{"compound": "rhombohedral S2Sb2Se", "space_group": "R-3m, rhombohedral", "method": "LDA", "remark": "doubtful: the gap is so narrow that the bands may be crossed or inverted", "calculated bandgap energy [eV]": 0.03, "expt.": "S2Sb2Se (alloy, Pnma): band gap 1.42 eV (film, optical transmission)"}
{"compound": "tetragonal AlGaSe4Sr", "space_group": "P4/nbm, tetragonal", "method": "r²SCAN", "mean atomic volume [Å³ per atom]": 27.1}